DFT results

formula & symmetry & method & remark & result & expt. \\
\hline
Ba2Sr2Bi2Se & I4/mmm & HSE & - & calculated direct gap E_g^dir 0.96 eV; calculated energy gap including spin-orbit interaction 0.50 eV; calculated minimum direct band gap with spin-orbit coupling 0.50 eV & - \\
monoclinic C₁₄H₁₈O₇ & P2₁ & r2SCAN+rVV10 & - & calculated direct gap E_g^dir 4.70 eV & - \\
cubic Ag₃VS₄ & P4̄3m & r2SCAN+rVV10 & - & calculated direct gap E_g^dir 1.09 eV & - \\
monoclinic Al₂Se₅ & C2/m & HSE & - & calculated direct gap E_g^dir 2.32 eV; calculated energy gap including spin-orbit interaction 2.03 eV & - \\
DyGaO3 & Pnma & HSE & 4f levels left out & calculated direct gap E_g^dir 5.80 eV & - \\
rhombohedral CsScTeSe & R3m & HSE & - & calculated direct gap E_g^dir 2.11 eV; calculated energy gap including spin-orbit interaction 1.35 eV; calculated minimum direct band gap with spin-orbit coupling 1.84 eV & - \\
BaCuTeO6 & P312 & r²SCAN & - & calculated direct gap E_g^dir 0.60 eV; calculated energy gap including spin-orbit interaction 0.45 eV & - \\
PbIr4S8 & C2 & HSE & - & calculated direct gap E_g^dir 1.19 eV; calculated energy gap including spin-orbit interaction 0.40 eV; calculated minimum direct band gap with spin-orbit coupling 1.04 eV & - \\
orthorhombic Na₃BaCa₂BiSb₂ & Amm2 & HSE & - & calculated direct gap E_g^dir 1.33 eV; calculated energy gap including spin-orbit interaction 0.91 eV; calculated minimum direct band gap with spin-orbit coupling 1.00 eV & - \\
trigonal Cu₂GaCrO₄ & P3̄m1 & HSE & - & calculated direct gap E_g^dir 2.93 eV & Cu2GaCrO4 (alloy, 3-layer polytype, R-3m): smallest direct gap 3.13 eV (film, 300 K, transmittance) \\
orthorhombic LiBaCeO₃ & Cmcm & HSE & - & calculated direct gap E_g^dir 1.92 eV & - \\
monoclinic Na₄BeBr₆ & Cc & r2SCAN+rVV10 & - & calculated direct gap E_g^dir 4.88 eV & - \\
Cs2SeCl4 & I4/mmm & r2SCAN+rVV10 & - & calculated direct gap E_g^dir 2.57 eV & - \\
Cs4BrCl3 & Cmmm & HSE & - & calculated direct gap E_g^dir 5.88 eV; calculated energy gap including spin-orbit interaction 5.74 eV; calculated minimum direct band gap with spin-orbit coupling 5.74 eV & - \\
orthorhombic BaNpS₃ & Pnma & r2SCAN+rVV10 & - & calculated direct gap E_g^dir 0.80 eV; calculated energy gap including spin-orbit interaction 0.65 eV & - \\
monoclinic Ca₂FePtO₆ & C2/m & HSE & - & calculated direct gap E_g^dir 0.59 eV & - \\